wurtzite-stannite Ag$_{2}$HgSnSe$_{4}$, elements: metals / r²SCAN+rVV10 / E$_{form}$ of the lowest-energy stoichiometric antisite pair: 0.12 eV
monoclinic Nb$_{31}$Se$_{4}$S$_{4}$ in C2/m, #12 / r²SCAN / volume: 18.6 Å³ per atom
monoclinic ordered In$_{0.2}$Al$_{0.8}$N in P2$_{1}$, #4 / DD-RSH-CAM with spin-orbit coupling / calculated VBM–CBM gap: 4.87 eV [observed: In0.2Al0.8N (alloy, P63mc): band gap = 4.44 eV (film, in the basal plane, 300 K, spectroscopic ellipsometry)]
(1 0 0) orthorhombic Zr$_{5}$W$_{3}$Re$_{4}$Si$_{6}$ surface in Amm2, #38 / r²SCAN / E$_{surf}$: 2.89 J m-2
orthorhombic Cu$_{2}$SiSe$_{3}$ in Imm2, #44 / r²SCAN / modulus of rigidity (G): 30 GPa / elastic modulus: 80 GPa
monoclinic ScTi$_{3}$Sn$_{7}$SbO$_{16}$ in P2/m, #10 / r²SCAN / Wulff-shape surface energy Σγ_hkl A$_{hkl}$/ΣA_hkl: 0.43 J m-2 / proportion of the equilibrium particle surface occupied by the dominant facet type: 21 % / Wulff shape flatness: 1.01 / elongation of the Wulff shape: 2.3 / degree of sphericity of the equilibrium crystal habit: 0.87 / formation energy at a particle size of 5 nm: -2.162 eV atom⁻¹
rhombohedral GdIn$_{13}$Se$_{21}$ in R3, #146 / r²SCAN+rVV10 (remark: the magnetic order is undecided) / maximum local magnetic moment: 6.98 Bohr magnetons / magnetization: 0.08 T / ferromagnetic stabilization energy relative to the lowest competing magnetic order: 0.0 meV per magnetic atom
rhombohedral Tl$_{2}$Pb$_{2}$Se$_{3}$ in R$\bar{3}$m, #166 / r²SCAN+rVV10 / net magnetic moment μ: 0.00 μ_B/atom
tetragonal NaBaZrTaO$_{6}$ in P4/nmm, #129 / r²SCAN / mass per unit volume: 6.42 g/cm³ / signed distance to the hull of all other phases (positive above): 12 meV per atom / cohesive energy (E$_{coh}$): 6.62 eV atom⁻¹
tetragonal CsGaAl$_{2}$As$_{2}$Te$_{2}$ in I$\bar{4}$m2, #119 / G0W0@r²SCAN / calculated G0W0 band gap: 2.27 eV
(1 2 0) tetragonal Nd$_{10}$SiO$_{4}$(AsO$_{4}$)$_{9}$ surface in I$\bar{4}$, #82, on: anion / r²SCAN / E$_{ads}$(H) on an anion: -3.02 eV
monoclinic RbOs(PO$_{4}$)$_{2}$ in C2/m, #12 / r²SCAN / calculated VBM–CBM gap: 1.19 eV